Calculated properties

- HfSSe (P-3m1, trigonal), P-3m1 atomic arrangement with 38% mixed pairs: PBE+D3(BJ) calculated band gap 0.2 eV
- Nb3WC2 (Cm, monoclinic), uniaxially strained by +1% along [001]: PBEsol V/N 13 Å3/atom
- SrFCl (P4/nmm, tetragonal), lattice parameters set to BaFCl values: PBE lowest zone-centre optic mode frequency (negative when imaginary) 47.09 cm⁻¹, average high-frequency dielectric constant 2.690, n∞ (orientational average) 1.640, Δn (ne − no) -0.017 [lab value: unstrained SrFCl (tetragonal, P4/nmm): refractive index = 1.651 (at 589 nm, in the basal plane)]
- CrNbN2 (Fd-3m, cubic): WC net spin moment 0.5 μB per atom
- B4N3P (P-6m2, hexagonal): RPBE+D3 V/N 11 Å3/atom
- Cu2MnGaSe4 (I-4, tetragonal), +1.6% equibiaxial strain in (001): PBE relative change in the (001) interplanar spacing -2.130 %
- ε-NbN: RPBE density of states N(E) averaged over approximately EF ± 0.2 eV 0.642 states/eV per atom
- MnGeSSe (Pmn21): LDA V/N 18 Å3/atom
- cubic SrTiO3, (111) biaxial strain, ε∥ = -4.5%, ε⊥ = 0: r²SCAN electron effective mass 0.54 mₑ [lab value: SrTiO3 (Pm-3m): electron mass = 1.8 mₑ (roughly, a density-of-states mass, at light doping, below 9 K, from the electronic specific heat, on Nb-doped single crystals)]
- KYTi2O6 (P4/mmm), at 3 GPa: PBE (remark: doubtful) reciprocal of the direction-averaged inverse hole effective mass 1.172 mₑ
- TiFeCoCu (P4mm, tetragonal): PBE V/N 13 Å3/atom
- Ti7NiSi8 (Pm, monoclinic), -2.4% equibiaxial strain in (001): PBEsol V/N 14 Å3/atom
- Al3B3N5P (Amm2, orthorhombic): LAK calculated band gap 0.0 eV
- ordered Ge2.5Si0.5N4 (I-4, tetragonal), applied [100]–[001] shear of +4.5%: PBE lowest zone-centre optic mode frequency (negative when imaginary) 151.4 cm⁻¹, average high-frequency dielectric constant 5.707, n∞ (orientational average) 2.389
- Mg2SnSe3 (P-3m1, trigonal): HSEsol calculated band gap 1.1 eV
- ZrSnTe4, atomically thin sheet, +2% equibiaxial in-plane strain: r²SCAN WF 5.6 eV